Dy2(SO3)2(SO4)·2H2O (C2/c): theory against experiment

Volume. Measurements give 11.86 Å³/atom (296 K, diffraction). Calculations give 11.65 Å³/atom with r2SCAN.